When a 2D sheet of SnTaTe4 is calculated with r²SCAN (remark: doubtful), the density of states within about 0.2 eV of the Fermi energy is 0.336 states/eV per atom.
We ran PET-OMat-S (machine-learned potential) on a 2D sheet of SnZrTe4 (+0.8% equibiaxial in-plane strain) and found that its E_strain is 0.858 meV atom⁻¹ and its average in-plane stress (tensile positive) is 0.348 N/m.
We ran PET-OMAD-S (machine-learned potential) on Ti3NbSi8 [#25] and found that its lowest ω_opt(Γ) (< 0 if imaginary) is 105.7 1/cm.
We ran GGA-PBEsol on VTa3Se10 [#8] and found that its heat of formation is -0.27 eV per atom.
We ran revPBE on a 2D sheet of molybdenum disulphide (+0.8% equibiaxial in-plane strain) and found that its ionization energy is 5.84 eV.
We ran MACE-MPA-0 (machine-learned potential) on TaOS [#65] and found that its GH is 75.29 GPa, its E_Hill is 196.0 GPa, its νH is 0.302, its isotropic aggregate VP is 5.692 km s⁻¹, its aggregate shear-wave velocity VS is 3.033 km s⁻¹ and its ΘD (elastic) is 404.7 K.
We ran GGA-PBE on Cu4PtPdCo2 [#99] (under 15 GPa pressure) and found that its dilatation ΔV/V is -7.290 %.
When GeSSe [#24] is calculated with LDA (remark: doubtful: it relaxed to a cell whose proportions differ from the given one's by over 8%), the calculated band gap is 1.42 eV.
When LiSbS2 [#15] (-1% (100) biaxial strain) is calculated with GGA-PBEsol, the cell length a is 7.601 angstrom, the b-axis lattice constant is 7.520 angstrom, the lattice parameter c is 6.583 angstrom, the volumetric mass density is 4.122 g/cc, the mean nearest-neighbour distance is 2.648 angstrom and the distance from lithium to the closest atom in its first coordination shell is 2.669 angstrom. Experimentally, LiSbS2 (C2/c) has a = 8.021, b = 7.924, c = 6.699 Å (293 K, powder X-ray diffraction, on the paper's own axes).
We ran rev-vdW-DF2 on Pb4SeS3 [P4/mmm] and found that its volumetric mass density is 7.652 g/cc, its mean nearest-neighbour distance is 2.983 angstrom, its cell length a is 4.251 angstrom, its lattice parameter c is 12.05 angstrom and its average of the 3 shortest interatomic distances from the Pb site is 2.996 angstrom.
We ran vdW-DF-cx on Ga2AlPAs2 [Cm] and found that its heat of formation is -0.40 eV per atom.
We ran r²SCAN on Ni2CoFe [#216] and found that its mean atomic volume is 11.0 Å^3/atom.